When InAl3O6 (R3) (+2.4% biaxial strain in the (0001) plane, other dimensions held) is calculated with HSE06@PBE, the theoretical band gap is 4.97 eV. When BaCaZr2O6 (P4/mmm) is calculated with LDA, the theoretical band gap is 3.13 eV. We ran HSE03 on Sr2ZrSnO6 (I4/m) and found that its theoretical band gap is 5.28 eV. We ran mBJ on ScYAl2N4 (Pm) and found that its theoretical band gap is 3.56 eV. We ran LDA on HfSnSe4 (Pmn21) (at 20 GPa) and found that its theoretical band gap is 0.00 eV. We ran PBEsol+D3 on In3PAsSb (Imm2) (+1.5% biaxial strain in the (001) plane) and found that its theoretical band gap is 0.00 eV. When NbVN2 (P3m1) is calculated with LDA, the theoretical band gap is 0.00 eV. Experiment gives SrMnO3 (4H hexagonal perovskite, P63/mmc) a band gap of 2.5 eV (film, UV-Vis transmission). When strontium manganese trioxide (P63/mmc) (spins ferromagnetic) is calculated with r²SCAN, the theoretical band gap is 1.25 eV. When Ti4IrCu3 (P4/mmm) is calculated with WC, the theoretical band gap is 0.00 eV. When Ge5Sn3 (P3m1) is calculated with r2SCAN+rVV10, the theoretical band gap is 0.00 eV. We ran PBEsol on MgHg2Te3 (I-4m2) (-1.6% uniaxial strain along [110]) (remark: doubtful: the gap is so narrow that the bands may be crossed or inverted) and found that its theoretical band gap is 0.08 eV. When Zr2TiMoS8 (P2/m) is calculated with LDA, the theoretical band gap is 0.00 eV.